First-principles data

Task: estimate the B3PW91 result for spinel Sn$_3$N$_4$.
Answer: calculated bandgap energy 1.96 eV
Experimentally, it has a band gap of 1.6 eV (powder, soft X-ray absorption and emission spectroscopy).

Q: What does GW (G₀W₀@r2SCAN) give for BaSb$_2$O$_4$ (space group R$\bar{3}$m)?
A: The calculated bandgap energy is 3.15 eV.

Task: estimate the SCAN+rVV10 result for Ta$_4$GeSi (space group I422).
Answer: calculated bandgap energy 0.00 eV

Task: estimate the HSE06+D3(BJ) result for Hf$_3$SSe$_5$ (space group R3).
Answer: calculated bandgap energy 1.27 eV

Task: estimate the HISS result for Ir4P4Te3S (space group R3) (+3% biaxial strain in the (0001) plane).
Answer: calculated bandgap energy 2.00 eV

Q: What does hybrid DFT (HSE06) give for Mg2CdHgTe4 (space group P3m1) (-1% biaxial strain in the (0001) plane)?
A: The calculated bandgap energy is 1.37 eV.

Q: What does r2SCAN+rVV10 give for Rh$_2$CuSi$_2$ (space group P4/mbm)?
A: The calculated bandgap energy is 0.00 eV.

Task: estimate the DFT (PBEsol) result for CGe12Si3 (space group P3m1).
Answer: calculated bandgap energy 0.00 eV

Task: estimate the PBEsol+D3(BJ) result for In$_2$Ga$_2$STe$_3$ (space group P3m1) (remark: doubtful: the gap is so narrow that the bands may be crossed or inverted).
Answer: calculated bandgap energy 0.05 eV

Task: estimate the rVV10 result for TaWSe2Te2 (space group P-6m2).
Answer: calculated bandgap energy 0.00 eV

Q: What does SCAN0 give for Sb2SSe2 (space group C2/m)?
A: The calculated bandgap energy is 0.82 eV.
When Sb2SSe2 (alloy, Pnma) is measured, the band gap is 1.25 eV (nanostructure, optical absorption).

Q: What does hybrid DFT (HSE06) give for In$_6$NbSbTe$_4$ (space group C2/m)?
A: The calculated bandgap energy is 0.00 eV.

Q: What does DFT (r2SCAN) give for Zn$_2$Ga$_3$AlO$_8$ (space group R$\bar{3}$m) ((0001)-plane biaxial strain: -1.5%)?
A: The calculated bandgap energy is 3.65 eV.

Task: estimate the hybrid DFT (HSE06) result for MgZn2SSe2 (space group Imm2).
Answer: calculated bandgap energy 2.90 eV

Task: estimate the DFT (PBEsol) result for Hf$_3$TaC$_4$ (space group I4/mmm).
Answer: calculated bandgap energy 0.00 eV

Q: What does DFT (PBEsol) give for MgCdZnSe2S (space group P1)?
A: The calculated bandgap energy is 1.52 eV.

Task: estimate the HSEsol+SOC result for GeTe (space group R-3m).
Answer: calculated bandgap energy 0.00 eV
Experiment gives GeTe (R3m) an optical gap of 0.5 eV.

Q: What does hybrid DFT (HSE06) give for MgSn$_2$O$_5$ (space group Cmcm)?
A: The calculated bandgap energy is 3.60 eV.

Q: What does mBJ give for Ra$_3$SrO$_4$ (space group Cmmm)?
A: The calculated bandgap energy is 3.33 eV.

Task: estimate the DFT (LDA) result for InGaAlBAs$_4$ (space group I$\bar{4}$).
Answer: calculated bandgap energy 0.79 eV

Task: estimate the evGW0@r2SCAN result for Rb2InBiBr5Cl (space group P1).
Answer: calculated bandgap energy 3.40 eV

Q: What does DFT (LDA) give for 4H-SnS2 (space group P63mc) (at 4 GPa)?
A: The calculated bandgap energy is 0.41 eV.
As measured, SnS2 (4-layer polytype, P63mc) at ambient pressure has a band gap of 2.22 eV (optical absorption).

Task: estimate the DFT (LDA) result for TaPt$_2$S$_3$Se$_3$ (space group P3m1) (-2.4% axial strain along [1$\bar{1}$00] at fixed cross-section).
Answer: calculated bandgap energy 0.00 eV

Q: What does hybrid DFT (HSE06) give for Mg$_4$HgS$_2$Se$_3$ (space group R3m)?
A: The calculated bandgap energy is 1.69 eV.